DFT results

According to SCAN, cubic ordered Ba0.5Sr0.5 (space group Pm-3m) has a computed band gap of 0.00 eV. At the MN15 level, orthorhombic InAl3P3As (space group Pmm2) shows a computed band gap of 3.18 eV. According to HSE06+D3, trigonal In2Ga2S3Se (space group P3m1) (under 1.5 GPa) has a computed band gap of 1.88 eV. At the HSEsol level, Sn2SSeTe2 (space group P3m1) (-2% biaxial strain in the (0001) plane) shows a computed band gap of 0.00 eV. As measured, Al0.75Ga0.25N (alloy, wurtzite, P63mc) has a band gap of 5.25 eV (film, 300 K, deep-UV photoluminescence). At the r2SCAN-L level, GaAl3N4 (space group P-43m) (+1.5% biaxial strain in the (111) plane) shows a computed band gap of 3.47 eV. According to HISS+SOC, cubic TaRh2Cu (space group Fm-3m) has a computed band gap of 0.00 eV. According to LDA, Ru2Pt (space group P-62m) (on the lattice of Ru2Ni) has a computed band gap of 0.00 eV. At the vdW-DF-cx level, tetragonal NaMnSe2 (space group I-4m2) shows a computed band gap of 0.00 eV.